Calculated properties

- Hf1 Mo1 N2 (P$\bar{6}$m2, no. 187): AM05 volume 10.7 Å³/atom
- Te (Pm$\bar{3}$m, no. 221): PET-OMAD-S (machine-learned potential) volume 31.1 Å³/atom; vs measured: Te (P3121): volume 33.94 Å³/atom (diffraction)